DFT results

Formula	Symmetry	System	Functional	Mean atomic volume [Å³ per atom]	experiment
tetragonal CaSiN$_2$	I$\bar{4}$2d, No. 122	-	B3PW91	12	CaSiN2 (Pbca): volume = 12.11 Å³/atom (150 K, diffraction)
cubic ZnLi$_3$	Pm$\bar{3}$m, No. 221	-	HSE06	17	-
alpha-Sn	-	-	PET-MAD-S 1.6 (machine-learned potential)	36	volume = 34.19 Å³/atom (diffraction)
cubic Ca$_6$Mg$_2$C	Fm$\bar{3}$m, No. 225	-	SOGGA	31	-
AlBAs2	P-4m2	-	TM	18	-
tetragonal AuPd$_2$Sn	P4/mmm, No. 123	-	PBEsol	16	-
monoclinic N$_3$SO$_2$F	Cc, No. 9	-	HSE06+D3(BJ)	15	-
alpha-Sr$_2$VO$_4$	-	ε$_{biax}$ = +0.8% in the (100) plane	MACE-MPA-0 (machine-learned potential)	14	unstrained Sr2VO4 (I4/mmm): volume = 13.22 Å³/atom (diffraction)
B2 TlY	-	-	PBEsol	26	volume = 26.39 Å³/atom (diffraction)
cubic Sr$_3$InO	Pm$\bar{3}$m, No. 221	-	r²SCAN	28	-
tetragonal K$_2$NaAgO$_2$	P$\bar{4}$m2, No. 115	-	r2SCAN+D3(BJ)-ATM	16	-
tetragonal Al$_2$BP$_2$As	I$\bar{4}$m2, No. 119	ε$_{biax}$ = -0.8% in the (001) plane	r²SCAN	18	-
SrCa4CdSe6	C2/m	-	rev-vdW-DF2	27	-
orthorhombic ordered SrRu$_2$SiAs$_{0.5}$P$_{0.5}$	Amm2, No. 38	-3% [010] uniaxial strain	MACE-MPA-0 (machine-learned potential)	18	-
monoclinic RbAgAsCl$_6$	C2, No. 5	-	r2SCAN+SOC	31	-
hexagonal KIF$_2$	P6$_3$/mmc, No. 194	ε$_{biax}$ = -3% in the (10$\bar{1}$0) plane	PET-MAD-S 1.6 (machine-learned potential)	25	-
orthorhombic B$_5$N$_4$P	Imm2, No. 44	-	HSE06	7	-
CdHgZn5S7	R3m	-	r2SCAN+D4	21	-
rhombohedral Ba$_2$OS	R$\bar{3}$m, No. 166	-	LDA	25	-
trigonal NiIr$_2$	P$\bar{3}$m1, No. 164	-	optB88-vdW	14	-
HfZrTa2Si2	Cm	-	HSE06	17	-
rhombohedral ordered InP$_{0.5}$Sb$_{0.5}$	R3m, No. 160	-	PET-MAD-S 1.6 (machine-learned potential)	30	-
anatase-type SnO$_2$	-	-	r2SCAN+D3(BJ)-ATM	14	SnO2 (P42/mnm): volume = 11.92 Å³/atom (diffraction)
tetragonal Ta$_3$RuCd$_2$	P4/mmm, No. 123	-	PBEsol	17	-